First-principles data

## KTbS2 (R-3m)
DFT (r2SCAN) results
density: 4.17 g/cm³
energy above competing phases: -207 meV/atom

## La4Pd2ThTe8 (P2)
hybrid DFT (HSE06) results
calculated least direct gap: 1.47 eV

## LiMg2AlTeSe3 (R-3m)
r2SCAN+rVV10 results
net magnetic moment: 0.00 μB/atom

## CaGaAl3O7 (C2), carriers: electrons
HSE06 with spin-orbit coupling where it matters, over all directions results
mean electron effective mass: 0.44 m_e

## TiTaAl2 (P4/mmm)
DFT (r2SCAN) results
bulk modulus: 145 GPa

## AuVO4 (C2/c)
DFT (r2SCAN) results
shear modulus: 45 GPa
Young's modulus: 114 GPa

## Pd3Tl (P63/mmc)
DFT (r2SCAN) results
volume: 16.6 Å³/atom
expt.: Pd3Tl (I4/mmm): volume = 16.11 Å³/atom (diffraction)

## Zr5Ge4 (R3)
DFT (r2SCAN) results
density: 6.77 g/cm³
energy above competing phases: 138 meV/atom
cohesive energy: 5.67 eV/atom
states at Fermi level: 0.64 per eV per atom

## Sn3O4 (P21/c), (210) surface
DFT (r2SCAN) results
remark: perhaps lowered by a distortion
surface energy: 0.61 J/m2

## AlSi3AsSe6 (R3m)
hybrid DFT (HSE06) results
calculated band gap: 1.35 eV

## NaCaSb (P-62m)
r2SCAN+rVV10 results
bulk modulus: 36 GPa

## Zr12PdC8Sb8 (R-3m)
DFT (r2SCAN) results
volume: 18.9 Å³/atom

## La2Mg17O20 (Cmcm)
r2SCAN+U results
density: 4.07 g/cm³
energy above competing phases: 44 meV/atom

## Sr4GeP4 (P-43n)
hybrid DFT (HSE06) results
calculated band gap: 1.76 eV

## La3Pd3Pb2 (P63/mcm)
DFT (PBEsol) results
density: 9.36 g/cm³
energy above competing phases: 189 meV/atom
states at Fermi level: 0.74 per eV per atom

## Ni17B8 (Fm-3m)
revTPSS results
formation energy: -0.16 eV/atom

## Pt5Cd2AlSi7 (C2/c)
DFT (r2SCAN) results
shear modulus: 35 GPa
Young's modulus: 96 GPa

## MgRh2Pb (Pmma)
DFT (r2SCAN) results
net magnetic moment: 0.00 μB/atom

## chalcopyrite copper indium diselenide (I-42d)
r2SCAN+rVV10 results
calculated band gap: 0.00 eV
expt.: band gap = 1.04 eV (298 K)

## Ni5Al6 (Immm)
DFT (r2SCAN) results
bulk modulus: 158 GPa

## MnNiSn (112) (Cmcm)
DFT (r2SCAN) results
surface energy: 1.18 J/m2

## Fe2Pd6B (Fm-3m)
DFT (r2SCAN) results
formation energy: -0.17 eV/atom

## Ba2MgH2S2 (I4/mmm)
hybrid DFT (HSE06) results
calculated band gap: 3.39 eV

## Zr10N11 (P-3m1)
DFT (r2SCAN) results
formation energy: -1.81 eV/atom